Computed values

NaLaS4 (C2) by DFT (r2SCAN) → cell volume per atom 24 Å³ per atom
CrNbCl2F4 (C2/c) by r2SCAN+U → cell volume per atom 22 Å³ per atom
SbONCl8 (C2) by r2SCAN+D4 → cell volume per atom 27 Å³ per atom; vs lab value: SbONCl8 (P21/c): volume 27.21 Å³/atom (diffraction)
Hf6N (P-31m) by DFT (r2SCAN) → cell volume per atom 20 Å³ per atom
RbBrCl4 (I4/mcm) by r2SCAN+rVV10 → cell volume per atom 31 Å³ per atom
Rb2KScAs2O6 (P-3m1) by DFT (r2SCAN) → cell volume per atom 17 Å³ per atom
MgBaF4 (Cmc21) by hybrid DFT (HSE06) → cell volume per atom 15 Å³ per atom; vs lab value: volume 14.47 Å³/atom (150 K, diffraction)
Al4Nb5C8 (R-3m) by DFT (r2SCAN) → cell volume per atom 11 Å³ per atom
Ni3Al2 (R-3m) by DFT (r2SCAN) → cell volume per atom 11 Å³ per atom
cubic perovskite PbGeO3 by DFT (r2SCAN) → cell volume per atom 11 Å³ per atom; vs lab value: PbGeO3 (R-3): volume 17.08 Å³/atom (293 K, diffraction)
LaNiSi (P4/nmm) by r2SCAN+rVV10 → cell volume per atom 20 Å³ per atom
Tl2Te3 (C2/c) by r2SCAN+rVV10 → cell volume per atom 33 Å³ per atom; vs lab value: Tl2Te3 (Cc): volume 32.91 Å³/atom (diffraction)